Benchmark for C10H8Br2CuN2 (C2/c)

Volume: calculated: r2SCAN+rVV10 11.33 Å³/atom | measured: 11.72 Å³/atom (120 K, diffraction)